compound, space group, system, theory, result, expt.
Hf4ZnGaN2, P-6m2, "Cd substituting for Zn, 1 in 4", SevenNet-l3i5 (machine-learned potential), substitution energy E_sub 0.40 eV, -
tetragonal InKRb2F6, -, -, hybrid DFT (HSE06), lattice parameter a 6.420 Å; unit cell dimension c 9.313 Å, "a = 6.421, c = 9.101 Å (270 K, diffraction)"